First-principles data

[HSEsol] In5GaAs6 (space group Cm), +4.5% shear strain between [001] and [010] (remark: doubtful: the gap is so narrow that the bands may be crossed or inverted): calculated smallest direct gap = 0.119 eV
[GW (G0W0@PBE)] Sc2InAlN4 (space group P2/m), -1% biaxial strain in the (001) plane: calculated smallest direct gap = 2.638 eV
[PBE0] Sc3Ga5BAl3N12 (space group P31m): calculated smallest direct gap = 4.252 eV
[PBE] ScGaO3 (space group R32), on the lattice of InGaO3: calculated smallest direct gap = 3.134 eV
[r2SCAN+D3(BJ)] InGa2AlO6 (space group Cm), +1.5% biaxial strain in the (100) plane: calculated smallest direct gap = 2.718 eV
[PBEsol] Ga2Al4PAs5 (space group P3m1): calculated smallest direct gap = 0.992 eV
[HSE06@PBE] fluorite calcium fluoride: calculated smallest direct gap = 9.499 eV; vs observed: smallest direct gap 12.1 eV (far-UV reflectance)
[LDA (VWN)] CuBiBr2I2 (space group P2/m), at 6 GPa: calculated smallest direct gap = 0.518 eV
[HSE06@PBE] MgHg3Zn2S6 (space group P3m1), -2.25% uniaxial strain along [0001], other dimensions held: calculated smallest direct gap = 1.315 eV
[PBE] cubic SrZrO3 (space group Pm-3m), +1% biaxial strain in the (111) plane: calculated smallest direct gap = 3.514 eV
[PBE+D3(BJ)] K2Na2OI2 (space group I4/mmm): calculated smallest direct gap = 1.496 eV
[GLLB-SC] α-quartz silica, -2% biaxial strain in the (0001) plane: calculated smallest direct gap = 9.966 eV; vs observed: unstrained SiO2 (P42/mnm): optical gap 8.75 eV (single crystal, 290 K, optical absorption threshold)
[WC] Ba2LaVO6 (space group C2/m): calculated smallest direct gap = 1.650 eV
[HSE06@PBE] Ga2AlSb3 (space group I-4m2): calculated smallest direct gap = 0.722 eV
[PBE0@PBE] Ga6P2As3Sb (space group Cm): calculated smallest direct gap = 1.519 eV
[GW (G0W0@PBEsol)] rock-salt magnesium telluride, -2% uniaxial strain along [111]: calculated smallest direct gap = 3.120 eV; vs observed: unstrained MgTe (zincblende, F-43m): band gap 3.4 eV (direct, low temperature)